| Formula | Space group | Case | Method | Remark | Work function φ [eV] | lab value |
|---|---|---|---|---|---|---|
| Ru(0001) with 25% of its top-layer atoms replaced by Pb | - | - | GGA-PBEsol | the added element's arrangement is assumed | 4.30 | - |
| NiSi₂(331) surface | #225 | outer planes as cut: Ni/Si/Si/Ni at depths of 0.0/0.3/0.9/1.2 Å | optB88-vdW//rev-vdW-DF2 | not checked against measurements | 4.86 | NiSi2 (Fm-3m): work function 5.03 eV |
| CuAl(110) surface | #12 | outer planes as cut: Cu/Al/Al/Al at depths of 0.0/0.5/0.9/1.4 Å, axes: 12.1 × 4.1 × 6.9 Å | RPBE//rev-vdW-DF2 | not checked against measurements | 4.21 | - |
| Ni2Si | Pnma | (100) surface, outer planes as cut: Ni/Ni/Ni/Si at depths of 0.0/0.4/1.1/1.3 Å, axes: 5.0 × 3.7 × 7.0 Å | optB88-vdW//rev-vdW-DF2 | not checked against measurements | 4.86 | Ni2Si (Pnma): work function 4.94 eV |
| Rh₂Si(110) surface | #62 | outer planes as cut: Si/Si/Rh/Rh at depths of 0.0/0.2/0.4/0.8 Å, axes: 5.5 × 3.9 × 7.4 Å | rev-vdW-DF2 | not checked against measurements | 4.85 | - |
| bare ZrN(100) | - | - | RPBE on r2SCAN+rVV10 geometries | - | 2.23 | - |
| Pd₂Si(101̄0) surface | #189 | outer planes as cut: Pd/Si/Pd/Pd2Si at depths of 0.0/0.3/0.7/2.2 Å | RPBE//rev-vdW-DF2 | not checked against measurements | 4.53 | Pd2Si (P-62m): work function 5.1 eV |
| RuAl(401) surface | #221 | unreconstructed, vicinal to Al-ended (100), second lowest-energy edge termination in PBEsol at midway chemical potentials, whose least coordinated atom is Al with 8 neighbours, with 0.5 fewer Al atoms per period than the crystal and its terraces would have | LDA on rescaled PBEsol geometries | not checked against measurements | 4.01 | - |
| Co(011̄8) surface | #194 | unreconstructed, vicinal to (0001) | RPBE on rescaled PBEsol geometries | not checked against measurements | 4.43 | Co (hcp, P63/mmc): work function 5 eV |
| Co_ML/Cu(100) (pseudomorphic) | - | - | GGA-PBEsol | the added element's arrangement is assumed | 4.96 | - |
| Mo(211) surface | #229 | unreconstructed | r2SCAN+rVV10 on rescaled PBEsol geometries | not checked against measurements | 4.19 | work function 4.6 eV (bcc, single crystal, (211) face, clean surface, relative to the tip's average work function, probe-hole field emission microscopy) |
| WSi2 | I4/mmm | (001) surface, outer planes as cut: Si/Si/W/Si at depths of 0.0/1.3/2.6/3.9 Å, axes: 3.2 × 3.2 × 7.9 Å | optB88-vdW//rev-vdW-DF2 | not checked against measurements | 5.31 | WSi2 (I4/mmm): work function 4.7 eV (300 K) |
| TiSi₂(011) surface | #70 | outer planes as cut: Ti2/Si2/Si2/Ti2 at depths of 0.0/1.0/2.0/3.0 Å, axes: 4.8 × 8.3 × 8.5 Å | r2SCAN+rVV10//rev-vdW-DF2 | not checked against measurements | 3.07 | TiSi2 (Fddd): work function 4.1 eV |
| Mo₃Al(100) surface | #223 | outer planes as cut: AlMo2/Mo/AlMo2/Mo at depths of 0.0/1.2/2.5/3.7 Å | r2SCAN+rVV10//rev-vdW-DF2 | not checked against measurements | 4.73 | - |
| TaSi₂(101̄2) surface | #181 | outer planes as cut: TaSi/Si/Si/Si at depths of 0.0/0.4/0.8/0.9 Å | RPBE//rev-vdW-DF2 | not checked against measurements | 4.21 | TaSi2 (P6222): work function 4.71 eV (298 K) |
| Ni₂Al₃(0001) surface | #164 | outer planes as cut: Ni/Al/Al/Ni at depths of 0.0/1.0/2.4/3.5 Å, axes: 4.0 × 4.0 × 4.9 Å | r2SCAN+rVV10//rev-vdW-DF2 | not checked against measurements | 4.25 | - |
| CoSi₂(113) surface | - | fluorite structure, unreconstructed, terrace ending in a whole Si-Co-Si layer, vicinal to (111), second lowest-energy edge termination in PBEsol at midway chemical potentials, whose least coordinated atom is Si with 5 neighbours, stoichiometric | r2SCAN+rVV10 on rescaled PBEsol geometries | not checked against measurements | 5.03 | - |
| W(110) with 25% of its top-layer atoms replaced by Ta | - | - | r2SCAN+rVV10 | the added element's arrangement is assumed | 4.93 | - |
| Ti₅Si₃(101̄0) surface | #193 | outer planes as cut: Ti2/Si2/Si2/Ti2 at depths of 0.0/0.4/1.8/2.1 Å | RPBE//rev-vdW-DF2 | not checked against measurements | 3.68 | Ti5Si3 (P63/mcm): work function 3.71 eV |
| NbSi₂(101̄0) surface | #181 | outer planes as cut: Si/Si2/Nb/Si2 at depths of 0.0/0.7/1.3/2.0 Å | r2SCAN+rVV10//rev-vdW-DF2 | not checked against measurements | 4.77 | NbSi2 (P6222): work function 4.18 eV (298 K) |
| Rh | Fm-3m | (557) surface, unreconstructed, vicinal to (111) | LDA on rescaled PBEsol geometries | not checked against measurements | 5.39 | Rh (Fm-3m): work function 4.98 eV (thermionic) |
| NiAl(110) (clean surface) | - | - | r2SCAN on r2SCAN+rVV10 geometries | - | 4.83 | - |
| WAl₅(101̄1) surface | #182 | outer planes as cut: Al/Al/Al/Al at depths of 0.0/0.3/0.6/0.9 Å, number 1 by rising energy of 2 such terminations, which differ deeper down | optB88-vdW//rev-vdW-DF2 | not checked against measurements | 4.50 | - |
| Ta(110) surface | #229 | unreconstructed | LDA on rescaled PBEsol geometries | not checked against measurements | 4.99 | work function 4.8 eV (bcc, (110) face) |
| PtAl₂(110) surface | #225 | fluorite-type structure, 16.7 Å slab, relaxed in the 1×1 cell, cut between atomic planes 2.09 Å apart, with Pt and Al outermost on both sides | r²SCAN | - | 4.60 | - |
| Pt2Si | I4/mmm | (211) surface, outer planes as cut: Pt/Si/Pt/Pt at depths of 0.0/0.4/0.8/1.7 Å, axes: 4.0 × 4.0 × 6.0 Å | optB88-vdW//rev-vdW-DF2 | not checked against measurements | 5.13 | Pt2Si (I4/mmm): work function 5.17 eV (photoemission in ultrahigh vacuum) |
| Ti(0001) surface | #194 | 18.6 Å slab, relaxed in the 1×1 cell, cut between atomic planes 2.32 Å apart | r²SCAN | in r2SCAN the structure is unstable, or nearly so, even before it's strained; r2SCAN probably overstates the clean faces' magnetism | 3.99 | Ti (hcp, P63/mmc): work function 4.45 eV ((0001) face) |
| CuAl₂(211) surface | #140 | outer planes as cut: Al/Al/Al/Al at depths of 0.0/0.3/0.4/0.7 Å, axes: 6.0 × 6.0 × 4.9 Å | r2SCAN+rVV10//rev-vdW-DF2 | not checked against measurements | 4.27 | - |
| bare Ir(111) | - | - | r2SCAN+rVV10 | - | 5.63 | - |
| TiSi(110) surface | #62 | outer planes as cut: Si/Si/Ti/Ti at depths of 0.0/0.3/0.7/1.2 Å, axes: 6.5 × 3.6 × 5.0 Å | RPBE//rev-vdW-DF2 | not checked against measurements | 4.87 | - |
| Al₃Ta(101) surface | #139 | outer planes as cut: Al/Al/Al/Ta at depths of 0.0/0.9/1.8/2.6 Å, axes: 3.8 × 3.8 × 8.6 Å | r2SCAN+rVV10//rev-vdW-DF2 | not checked against measurements | 4.76 | Al3Ta (phase not stated): work function 3 eV (1500 K, approximate) |
| ZrSi₂(130) surface | #63 | outer planes as cut: Si/Zr/Si/Si at depths of 0.0/0.2/0.3/1.2 Å, axes: 3.7 × 14.8 × 3.7 Å | r2SCAN+rVV10//rev-vdW-DF2 | not checked against measurements | 4.28 | ZrSi2 (Cmcm): work function 3.95 eV |